DFT results

Experiment gives ZrPtSi (Pnma) a volume of 16.17 Å³/atom (295 K, diffraction). DFT (r2SCAN) gives ZrPtSi [No. 62] a volume of 16.4 Å³ per atom. hybrid DFT (HSE06) gives a neutral Rh-on-Au antisite in SrRhAuGa2 [P4/nmm] (30-atom cell) an electronic DOS in a window of about ±0.4 eV centered on the Fermi energy of 0.331 states/eV per atom. hybrid DFT (HSE06) gives Pt_{In} in B2 PdIn (1-in-16 replacement) an electronic DOS in a window of about ±0.4 eV centered on the Fermi energy of 0.289 states/eV per atom. hybrid DFT (HSE06) predicts that the (110) facet of TiNbWAl [No. 99] (film thickness 4.6 Å) has an electronic DOS in a window of about ±0.2 eV centered on the Fermi energy of 0.639 states/eV per atom. HSEsol gives the (010) facet of CdZnO₂ [No. 33] (film thickness 13.7 Å) a calculated Eg^dir of 1.877 eV. DFT (PBEsol) gives HfPtZn [No. 63] a lowest optical phonon frequency at Γ (imaginary shown as negative) of 69.10 cm⁻¹. DFT (r2SCAN) predicts that the (112̄0) facet of TiTa₆Nb₂ [No. 164] (film thickness 9.2 Å) (remark: doubtful) has an electronic DOS in a window of about ±0.2 eV centered on the Fermi energy of 1.358 states/eV per atom. DFT (PBEsol) gives neutral Cu_{Au} in AuCuSn₃ [No. 2] (30-atom supercell) a mean outward NN displacement Δr around the defect of -0.086 Å and a largest atomic shift in the host crystal of 0.220 Å. optB86b-vdW predicts that B substituting for C (next to 6 Hf) in Hf2ZrC2N [P3m1] (25% B) has an electronic DOS in a window of about ±0.4 eV centered on the Fermi energy of 0.243 states/eV per atom. DFT (r2SCAN) predicts that HfZrCS [No. 164] has a cell parameter a of 3.402 Å and a lattice parameter c of 12.12 Å. DFT (PBEsol) gives the (100) facet of In₂GaAl₂As₅ [No. 5] (film thickness 9.2 Å) a surface energy σ of 0.87 J/m². BLYP predicts that the (100) facet of HfCrSi [No. 62] (film thickness 13.3 Å) has a calculated band-gap energy of 0.00 eV. DFT (r2SCAN) predicts that neutral Va_{Ru} (site 1 of 2) in VWRu₆ [No. 187] (24-atom simulation cell, with respect to the elemental phases) has an E_form of 2.31 eV. HISS predicts that the (112̄0) facet of KTlO₂ [No. 166] (film thickness 6.9 Å) has an ionisation energy of 5.89 eV. hybrid DFT (HSE06) predicts that ThAu2Si2 [I4/mmm] (remark: doubtful: it includes the strain energy of another functional's geometry) has a ΔHf of -0.60 eV per atom. HISS+SOC predicts that the (110) facet of HfZrRuRh [No. 216] (film thickness 4.6 Å) has an electronic DOS in a window of about ±0.2 eV centered on the Fermi energy of 0.503 states/eV per atom. MACE-MPA-0 (machine-learned potential) gives Cr₂Pd₅Pt [No. 139] (remark: not the ground state) an isotropic shear modulus μ (Hill approximation) of 79.43 GPa, an aggregate Young's modulus Y (VRH) of 206.4 GPa, a highest Gamma-point phonon wavenumber of the calculated cell of 233.0 cm⁻¹, a formation energy referenced to the Pm3̄m phases of CrPt₃ and CrPd₃ of -11.05 meV atom⁻¹, a Poisson's ratio (Voigt–Reuss–Hill average) of 0.299 and a polycrystalline longitudinal sound velocity of 4.923 km s⁻¹. DFT (r2SCAN) gives a sheet of InSbO3 an ionisation energy of 5.78 eV. DFT (r2SCAN) predicts that Ga4Al4N5As3 [Cm] has a cell parameter a of 11.40 Å, a lattice constant b of 6.898 Å and a lattice parameter c of 8.256 Å. PET-MAD-S 1.6 (machine-learned potential) gives the (110) facet of Fr₂NbBr₆ [No. 225] (film thickness 15.2 Å) a surface energy σ of 0.16 J/m². r2SCAN+D3(BJ)-ATM predicts that Ge_{In} (next to 3 P and 1 Sb) in In₄P₂AsSb [No. 156] (1-in-16 replacement) (remark: doubtful: the moment doesn't fit the electron count, so bands are partly filled on this k-mesh) has a calculated electronic gap between occupied and empty levels of 0.000 eV. SOGGA11 gives neutral titanium on the potassium site (site 1 of 2) in trigonal potassium titanium tantalum oxide K3TiTa2O9 [P-3m1, trigonal] (30-atom host supercell) an electronic DOS in a window of about ±0.4 eV centered on the Fermi energy of 0.247 states/eV per atom. hybrid DFT (HSE06) predicts that Au_{Cu} in Ir₄CuAl₅ [No. 123] (1-in-4 replacement) has a substitution energy E_sub of 0.11 eV. DFT (PBEsol) gives As substituting for S in RbEuS2 [R-3m] (1 in 14) a cell parameter a of 4.151 Å, a lattice parameter c of 22.59 Å, an average bond length at the dopant site (3 nearest neighbors) of 2.933 Å and a volume change per atom of 1.256 %.